1. Mo6Fe7 [R-3m]: r2SCAN meta-GGA bulk modulus B 188 GPa
2. Ag2Cl3K [Immm, orthorhombic]: r2SCAN+rVV10 atomic volume 24.4 A^3/atom
3. Ca4CuIn12 [Im-3m]: r2SCAN meta-GGA theoretical band gap 0.00 eV
4. MgO [Fm-3m, cubic]: SCAN calculated density 3.65 g cm⁻³ [measured: density 3.58 g/cm³ (magnesia)]
5. Ag2HgS2Se2Sn [C2, monoclinic]: r2SCAN+rVV10 magnetic moment per atom 0.00 μB per atom
6. (100)-oriented As2CaP surface [P-1, triclinic]: r2SCAN+rVV10 specific surface energy 0.52 J/m^2
7. AlCoFe14 [Cmmm, orthorhombic]: r2SCAN meta-GGA maximum atomic magnetic moment μ_max 2.83 μ_B, μ0M 2.37 T, Fermi-level spin polarization magnitude 37 %, energy of the lowest non-ferromagnetic order relative to the ferromagnetic state 95 meV per magnetic atom
8. GeO9V3 [Cc, monoclinic]: r2SCAN+DMFT at 600 K DMFT fractional weight of one magnetic ion species in the states at the poorer gap edge 30 %
9. H7Rh2Sr [Cmmm, orthorhombic]: derived from the RPA on the volume (on r2SCAN's orbitals) RPA mass density 5.696 g cm⁻³
10. BeN2Sr2 [I4/mmm, tetragonal]: HSE06 hybrid DFT theoretical band gap 1.83 eV
11. AsCdPSi [I212121, orthorhombic]: r2SCAN meta-GGA formation energy per atom -0.24 eV/atom
12. N2Sc3 [R-3m, rhombohedral]: r2SCAN meta-GGA formation energy per atom -1.74 eV/atom
13. BrLi3O [P63/mmc, hexagonal]: AFQMC on the volume (with the RPA's size correction) B_AFQMC 22.9 GPa, AFQMC equilibrium volume 15.73 A^3/atom, relative change in cell volume on going from DFT to auxiliary-field QMC -0.3 % [measured: BrLi3O (Pm-3m): volume 13.35 Å³/atom (diffraction)]
14. PbZrO4 [Cmmm]: r2SCAN meta-GGA formation energy per atom -2.31 eV/atom
15. Bi2In2Se5 [P-3m1]: r2SCAN+rVV10 calculated density 7.09 g cm⁻³, energy relative to competing phases 59 meV atom⁻¹, cohesive energy per atom 3.14 eV/atom, Fermi-level density of states 0.16 per eV per atom
16. CdMgSe4Zn2 [I-42m, tetragonal]: HSE06 hybrid DFT theoretical Eg (direct) 2.38 eV
17. IrO6Sc2 [P321, trigonal], element: O, hole: whole: r2SCAN, with a whole hole energy of the first inflection in the oxygen K-edge XANES in the full core-hole (FCH) approximation 528.3 eV, position of the lowest-energy peak in the oxygen K-edge X-ray absorption spectrum calculated with a full 1s core hole 528.7 eV, full-core-hole (FCH) O 1s photoabsorption cross section at the lowest-energy peak 0.289 Mb, energy of the strongest O K-edge peak (full core hole) 532.4 eV
18. Cs2AgNbTe4 [Fddd]: r2SCAN+rVV10 formation energy per atom -0.82 eV/atom
19. Ni3O8 [R-3, rhombohedral]: r2SCAN meta-GGA atomic volume 9.1 A^3/atom
20. YPt3Ge [P4mm]: r2SCAN meta-GGA magnetic moment per atom 0.00 μB per atom
21. BaSb2Th [R-3m, rhombohedral]: r2SCAN meta-GGA atomic volume 38.1 A^3/atom
22. ZrGe2 [Cmcm]: r2SCAN meta-GGA shear modulus 79 GPa, Young's modulus 193 GPa
23. ZrTiAl [P63/mmc]: PBEsol+DMFT at 600 K with a fixed double counting, paramagnetic paramagnetic DMFT band gap 0.0 eV, m*/m_DFT from DMFT 1.13, DMFT Sommerfeld coefficient per mole of formula units 8.4 mJ/(mol K²), maximum root-mean-square z component of the instantaneous local moment in DMFT 1.66 μ_B, largest long-time local moment (z component, paramagnetic DMFT) 0.20 μ_B
24. Sr5CaO6 [C2/m]: HSE06 hybrid DFT theoretical Eg (direct) 4.95 eV